Computed values

r2SCAN+U gives FeLiO₄V [Imma] a maximum local magnetic moment of 3.76 Bohr magnetons, a magnetic polarization J of 0.00 T and an energetic preference for ferromagnetism over the lowest-lying alternative ordering of -54.8 meV per magnetic atom.

r2SCAN gives Bi₄Gd₂O₉ [I4/m] (remark: the magnetic order is undecided) a maximum local magnetic moment of 6.86 Bohr magnetons, a magnetic polarization J of 0.00 T and an energetic preference for ferromagnetism over the lowest-lying alternative ordering of -2 meV per magnetic atom.

Experimentally, Co2FeGa (Fm-3m) has a saturation moment per atom of 1.26 μB. r2SCAN predicts that Heusler Co₂FeGa has a maximum local magnetic moment of 2.95 Bohr magnetons, a magnetic polarization J of 1.32 T and an absolute DOS spin polarization at E_F of 6 %.

r2SCAN gives CrGaO₅Si [P1̄] a maximum local magnetic moment of 2.41 Bohr magnetons, a magnetic polarization J of 0.00 T and an energetic preference for ferromagnetism over the lowest-lying alternative ordering of -32 meV per magnetic atom.

r2SCAN predicts that ErGd₃O₁₄Ti₄ [R3̄m] (remark: 4f moments left out; the magnetic order is undecided) has a maximum local magnetic moment of 6.82 Bohr magnetons, a magnetic polarization J of 0.31 T and an energetic preference for ferromagnetism over the lowest-lying alternative ordering of -2 meV per magnetic atom.

HSE06 gives La12IrNb3O28 [Pm] (remark: the magnetic order is undecided) a maximum local magnetic moment of 0.92 Bohr magnetons and a magnetic polarization J of 0.04 T.

r2SCAN predicts that CsTi2TaS6 [P-62m] has a maximum local magnetic moment of 0.07 Bohr magnetons, a magnetic polarization J of 0.01 T and an absolute DOS spin polarization at E_F of 6 %.

r2SCAN gives NbNiO₄ [P1̄] a maximum local magnetic moment of 0.85 Bohr magnetons, a magnetic polarization J of 0.00 T and an energetic preference for ferromagnetism over the lowest-lying alternative ordering of -7 meV per magnetic atom.

r2SCAN predicts that Nb8Co7Ge8 [F-43m] (remark: the magnetic order is undecided) has a maximum local magnetic moment of 0.14 Bohr magnetons, a magnetic polarization J of 0.03 T and an absolute DOS spin polarization at E_F of 59 %.

HSE06 predicts that F₄₈LaV₁₅ [R3̄] (remark: the magnetic order is undecided) has a maximum local magnetic moment of 1.55 Bohr magnetons, a magnetic polarization J of 0.34 T and an energetic preference for ferromagnetism over the lowest-lying alternative ordering of -1 meV per magnetic atom.

r2SCAN predicts that FeMn [Pm3̄m] has a maximum local magnetic moment of 3.26 Bohr magnetons, a magnetic polarization J of 0.00 T, an absolute DOS spin polarization at E_F of 0.00 % and an energetic preference for ferromagnetism over the lowest-lying alternative ordering of -123 meV per magnetic atom.

r2SCAN gives CeHfNO₂ [Pna2₁] a maximum local magnetic moment of 0.91 Bohr magnetons, a magnetic polarization J of 0.00 T and an energetic preference for ferromagnetism over the lowest-lying alternative ordering of -3 meV per magnetic atom.